{"formula": "Ir3Rh", "sg": "P-6m2, no. 187", "xc": "DFT (PBE)", "density of states within about 0.2 eV of the Fermi level [states/eV per atom]": 1.307}
{"formula": "hexagonal molybdenum monophosphide", "case": "+0.8% strain applied along the [0001] axis", "xc": "PW91", "density of states within about 0.2 eV of the Fermi level [states/eV per atom]": 0.402, "mean Fermi velocity [10⁵ m/s]": 6.049, "energy relative to the unstrained cell [meV/atom]": 1.112, "uniaxial stress, positive in tension [GPa]": 3.038}
{"formula": "In2IrLi", "sg": "Fm-3m, no. 225", "xc": "rev-vdW-DF2", "density of states within about 0.2 eV of the Fermi level [states/eV per atom]": 0.382, "mean Fermi velocity [10⁵ m/s]": 8.716, "shear modulus (Hill average) [GPa]": 36.94, "Young's modulus (Hill average) [GPa]": 99.20, "elastic constant C11 [GPa]": 125.2, "elastic constant C12 [GPa]": 95.29}
{"formula": "delta′-niobium(III) nitride", "case": "(0001) plane strained biaxially by +2.4%", "xc": "DFT (PBEsol)", "density of states within about 0.2 eV of the Fermi level [states/eV per atom]": 0.244, "mean Fermi velocity [10⁵ m/s]": 4.833, "Drude plasma energy (mean over directions) [eV]": 3.780, "Drude plasma energy (in the basal plane) [eV]": 3.527, "Drude plasma energy (along c) [eV]": 4.240, "resistivity times mean free path, ρλ (mean over directions) [10⁻¹⁶ Ω m²]": 17.69, "lab value": "NbN (Fm-3m): plasma energy = 10.6 eV (film, ellipsometry), plasma energy = 7.17 eV (film, 295 K, Drude-Lorentz fit to published optical spectra)"}
{"formula": "rutile osmium(IV) oxide", "xc": "DFT (PBEsol)", "density of states within about 0.2 eV of the Fermi level [states/eV per atom]": 0.522, "shear modulus (Hill average) [GPa]": 94.73, "Young's modulus (Hill average) [GPa]": 258.3, "elastic constant C11 [GPa]": 333.5, "elastic constant C12 [GPa]": 299.7, "elastic constant C13 [GPa]": 239.4}
{"formula": "CN2Ti3", "sg": "P-3m1, no. 164", "xc": "DFT (r2SCAN)", "density of states within about 0.2 eV of the Fermi level [states/eV per atom]": 0.378}
{"formula": "Heusler ZrNi2In", "sg": "Fm-3m", "xc": "SCAN", "density of states within about 0.2 eV of the Fermi level [states/eV per atom]": 0.752, "mean Fermi velocity [10⁵ m/s]": 3.612}
{"formula": "MoSiW", "sg": "R3m, no. 160", "xc": "DFT (r2SCAN)", "density of states within about 0.2 eV of the Fermi level [states/eV per atom]": 0.959, "mean Fermi velocity [10⁵ m/s]": 4.605, "Drude plasma energy (mean over directions) [eV]": 6.752, "Drude plasma energy (in the basal plane) [eV]": 6.614, "Drude plasma energy (along c) [eV]": 7.020, "resistivity times mean free path, ρλ (mean over directions) [10⁻¹⁶ Ω m²]": 5.777}
{"formula": "GeTiW", "sg": "I4mm, no. 107", "xc": "DFT (PBEsol)", "density of states within about 0.2 eV of the Fermi level [states/eV per atom]": 0.470, "mean Fermi velocity [10⁵ m/s]": 3.447, "shear modulus (Hill average) [GPa]": 103.6, "Young's modulus (Hill average) [GPa]": 264.6, "elastic constant C11 [GPa]": 310.1, "elastic constant C12 [GPa]": 146.7}
{"formula": "CN2Nb2Zr", "sg": "P3m1, no. 156", "xc": "r²SCAN+SOC", "density of states within about 0.2 eV of the Fermi level [states/eV per atom]": 0.426}
{"formula": "Pb (elemental lead)", "sg": "I41/amd, no. 141", "xc": "DFT (PBE)", "density of states within about 0.2 eV of the Fermi level [states/eV per atom]": 0.558}
{"formula": "V3Rh", "sg": "Pm-3n", "xc": "vdW-DF-C09", "density of states within about 0.2 eV of the Fermi level [states/eV per atom]": 0.795}
{"formula": "MoSb", "sg": "P-6m2, no. 187", "xc": "WC", "density of states within about 0.2 eV of the Fermi level [states/eV per atom]": 0.487, "mean Fermi velocity [10⁵ m/s]": 5.197}
{"formula": "GePt2Si", "sg": "P4mm, no. 99", "xc": "DFT (PBEsol)", "density of states within about 0.2 eV of the Fermi level [states/eV per atom]": 0.156, "mean Fermi velocity [10⁵ m/s]": 8.011, "shear modulus (Hill average) [GPa]": 69.40, "Young's modulus (Hill average) [GPa]": 184.9, "Drude plasma energy (mean over directions) [eV]": 4.570, "Drude plasma energy (in the basal plane) [eV]": 4.640}
{"formula": "N3TiZr2", "sg": "P-3m1, no. 164", "xc": "DFT (PBE)", "density of states within about 0.2 eV of the Fermi level [states/eV per atom]": 0.357}
{"formula": "Ag2AuGe", "sg": "F-43m, no. 216", "case": "in the Li2AuGe lattice", "xc": "DFT (r2SCAN)", "density of states within about 0.2 eV of the Fermi level [states/eV per atom]": 0.223, "mean Fermi velocity [10⁵ m/s]": 9.739}
{"formula": "TaMo", "sg": "Pm-3m", "xc": "DFT (PBEsol)", "density of states within about 0.2 eV of the Fermi level [states/eV per atom]": 0.580, "mean Fermi velocity [10⁵ m/s]": 8.098, "Drude plasma energy (mean over directions) [eV]": 8.195, "resistivity times mean free path, ρλ (mean over directions) [10⁻¹⁶ Ω m²]": 6.643}
{"formula": "C4NbTaTi2", "sg": "P4/mmm, no. 123", "xc": "DFT (r2SCAN)", "density of states within about 0.2 eV of the Fermi level [states/eV per atom]": 0.292, "shear modulus (Hill average) [GPa]": 222.7, "Young's modulus (Hill average) [GPa]": 534.4, "elastic constant C11 [GPa]": 587.7, "elastic constant C12 [GPa]": 177.8, "elastic constant C13 [GPa]": 121.5}
{"formula": "B2 TiRu", "sg": "Pm-3m", "case": "+1% biaxial strain in the (001) plane, other dimensions held", "xc": "DFT (PBEsol)", "density of states within about 0.2 eV of the Fermi level [states/eV per atom]": 0.269, "mean Fermi velocity [10⁵ m/s]": 6.460, "Drude plasma energy (mean over directions) [eV]": 4.831, "Drude plasma energy (in the basal plane) [eV]": 4.826, "Drude plasma energy (along c) [eV]": 4.842, "resistivity times mean free path, ρλ (mean over directions) [10⁻¹⁶ Ω m²]": 15.06}
{"formula": "AlCu2Ru", "sg": "Fm-3m, no. 225", "case": "in the ZrCu2Al lattice", "xc": "DFT (PBE)", "density of states within about 0.2 eV of the Fermi level [states/eV per atom]": 0.729, "mean Fermi velocity [10⁵ m/s]": 3.314}
{"formula": "C4Si3W", "sg": "P3m1, no. 156", "xc": "DFT (PBEsol)", "density of states within about 0.2 eV of the Fermi level [states/eV per atom]": 0.246, "shear modulus (Hill average) [GPa]": 146.9, "Young's modulus (Hill average) [GPa]": 363.3, "elastic constant C11 [GPa]": 459.3, "elastic constant C12 [GPa]": 132.1, "elastic constant C13 [GPa]": 90.00}
{"formula": "B2 CuY", "xc": "DFT (PBEsol)", "density of states within about 0.2 eV of the Fermi level [states/eV per atom]": 0.581, "mean Fermi velocity [10⁵ m/s]": 5.833, "Drude plasma energy (mean over directions) [eV]": 5.217, "resistivity times mean free path, ρλ (mean over directions) [10⁻¹⁶ Ω m²]": 11.17}
{"formula": "TiTaCN", "sg": "P4/mmm", "xc": "DFT (PBE)", "density of states within about 0.2 eV of the Fermi level [states/eV per atom]": 0.356, "mean Fermi velocity [10⁵ m/s]": 7.686}
{"formula": "CNbRuZr", "sg": "P-6m2, no. 187", "xc": "DFT (PBEsol)", "density of states within about 0.2 eV of the Fermi level [states/eV per atom]": 0.616, "shear modulus (Hill average) [GPa]": 87.15, "Young's modulus (Hill average) [GPa]": 231.2, "elastic constant C11 [GPa]": 364.2, "elastic constant C12 [GPa]": 136.6, "elastic constant C13 [GPa]": 146.2}